DFT results

Q: What does HSE give for Ga substituting for Al (site 1 of 3) in MgAl6HfN8 in C2/m (1 in 12)?
A: The calculated largest energy gap near the Fermi level is 2.459 eV and the calculated E_gap (HOMO-LUMO) is 2.459 eV.

Task: estimate the r²SCAN result for CaZn2Al2 in I4/mmm.
Answer: lattice constant a 4.109 Å and unit-cell parameter c 11.25 Å
Experimentally, it has a = 4.127, c = 11.671 Å.

Task: estimate the PET-OMat-S (machine-learned potential) result for Cu2TeSe3 in Cc, No. 9.
Answer: lowest zone-center optical phonon frequency (negative if imaginary) 35.11 cm^-1

Q: What does N12 give for a gallium-on-zinc substitution (site 2 of 3) in Mg3Cd2Zn3Se8 in Pm, No. 6 (1 in 6) (remark: doubtful)?
A: The total spin magnetic moment of the cell is 0.480 Bohr magnetons and the max. atomic spin moment ms is 0.111 Bohr magnetons.

Q: What does r²SCAN give for a magnesium-on-silver substitution in Pt6AgSn in P4/mmm, No. 123 (1 in 4)?
A: The lattice constant a is 4.007 Å, the unit-cell parameter c is 7.925 Å, the average distance from the dopant site to its 12 nearest neighbors is 2.792 Å and the volume change per atom is -0.340 %.

Q: What does HSE give for the (010) surface of BaAgSbSe3 in P2_1/m, No. 11 (4.2 Å film)?
A: The calculated smallest direct gap is 2.351 eV.

Task: estimate the DFT-LDA result for the (001) surface of BeP2 in P4_12_12, No. 92 (4.2 Å film) (remark: doubtful: it includes the strain energy of another functional's geometry).
Answer: surface energy γ 0.97 J/m^2

Q: What does r²SCAN give for CdFeGe2O6 in C2/c, No. 15?
A: The E_form is -1.66 eV per atom.

Task: estimate the GGA-PBEsol result for neutral hydrogen in an interstitial position in Cu3BiO4 in Pm-3n, No. 223 (32-atom cell, from the pure elements).
Answer: formation energy 0.17 eV

Task: estimate the r2SCAN+rVV10 result for the (001) surface of CoPSe in Pbca, No. 61 (16.6 Å film).
Answer: electron affinity 4.61 eV

Q: What does GGA-PBEsol give for an osmium-on-iridium substitution (site 2 of 2) in Mg3IrO6 in R-3, No. 148 (1 in 4) (remark: not the ground state)?
A: The substitution energy E_sub is -1.95 eV.

Task: estimate the GGA-PBEsol result for a titanium-on-phosphorus substitution in Ag3PSe4 in Pmn2_1, No. 31 (1 in 4).
Answer: substitution energy E_sub -2.13 eV

Q: What does rVV10 give for the neutral bromine self-interstitial in ReCl2Br2 in Immm, No. 71 (30-atom cell, from the pure elements)?
A: The formation energy is 1.83 eV.

Q: What does HSE give for an iridium-on-palladium substitution (6-fold site) in MgPd3O6 in Cmmm, No. 65 (1 in 12)?
A: The calculated largest energy gap near the Fermi level is 1.205 eV, the calculated E_gap (HOMO-LUMO) is 1.205 eV, the total spin magnetic moment of the cell is 1 Bohr magnetons and the max. atomic spin moment ms is 0.588 Bohr magnetons.

Q: What does GGA-PBEsol give for zircon-type ScAsO4?
A: The bulk elastic modulus is 156 GPa.

Q: What does HSE give for VPd2NiGe2 in P-4m2, No. 115?
A: The calculated energy gap is 0.00 eV.